Simulation summary

Q: What does DFT-PBEsol give for Fe_Co (6-fold site) in rhombohedral Mg2LaCo9 (space group R-3m, No. 166) (11.1% Fe-doped)?
A: The DOS near EF (about ±0.4 eV) is 1.173 states/eV per atom, the spin polarisation of the electronic states near the Fermi level is -57.20 %, the total spin moment per cell is 13.17 μ_B and the largest atomic spin magnetic moment is 2.303 μ_B.

Q: What does DFT-HSE06 give for Sr_Ca in cubic CaCu4In (space group F-43m, No. 216) (1-in-4 replacement)?
A: The DOS near EF (about ±0.4 eV) is 0.318 states/eV per atom.

Q: What does DFT-PBEsol give for N_C (site 6 of 6) in trigonal Ti2Mo2AlC3 (space group P3m1, No. 156) (5.56% N-doped)?
A: The DOS near EF (about ±0.4 eV) is 0.425 states/eV per atom.

Task: estimate the DFT-PBEsol result for neutral Au_i in tetragonal Au2Ag (space group I4_1/amd, No. 141) (calculated in a cell of 24 atoms).
Answer: DOS near EF (about ±0.4 eV) 0.285 states/eV per atom

Q: What does rev-vdW-DF2 give for Pd_Ni (4-fold site) in orthorhombic Ca2RhNi3Sb4 (space group C222, No. 21) (1-in-9 replacement)?
A: The DOS near EF (about ±0.4 eV) is 0.586 states/eV per atom.

Q: What does DFT-PBEsol give for Mg_Zn in rhombohedral V7Zn (space group R-3m, No. 166) (1-in-4 replacement)?
A: The DOS near EF (about ±0.4 eV) is 1.219 states/eV per atom.

Q: What does BEEF-vdW give for Na_Nb in rock-salt NbC (space group Fm-3m, No. 225) (1-in-16 replacement)?
A: The DOS near EF (about ±0.4 eV) is 0.367 states/eV per atom.

Q: What does r2SCAN+SOC give for neutral V_Zn (site 2 of 2) in tetragonal TiRh4Zn2Ga (space group P4/mmm, No. 123) (calculated in a cell of 32 atoms)?
A: The DOS near EF (about ±0.4 eV) is 0.304 states/eV per atom.

Task: estimate the HSE12s result for neutral V_In in monoclinic ScCu9In2 (space group C2/m, No. 12) (calculated in a cell of 36 atoms).
Answer: DOS near EF (about ±0.4 eV) 0.363 states/eV per atom

In experiments on MgV2O4 (tetragonally distorted spinel, I-4m2), the ordered moment is 0.47 μB (for V, neutron diffraction).
Task: estimate the AM05 result for orthorhombic MgV2O4 (space group Imma, No. 74).
Answer: DOS near EF (about ±0.4 eV) 0.480 states/eV per atom, spin polarisation of the electronic states near the Fermi level 84.74 % and largest atomic spin magnetic moment 2.021 μ_B

Task: estimate the MS-PBEl result for Ge_Al in L12 TiAl3 (space group Pm-3m, No. 221) (1-in-24 replacement).
Answer: DOS near EF (about ±0.4 eV) 0.534 states/eV per atom

Q: What does DFT-r2SCAN give for Hf substituting for Fe in FeGe2 (space group I4/mcm) (1 in 8)?
A: The DOS near EF (about ±0.4 eV) is 0.383 states/eV per atom, the spin polarisation of the electronic states near the Fermi level is -8.79 % and the largest atomic spin magnetic moment is 2.256 μ_B.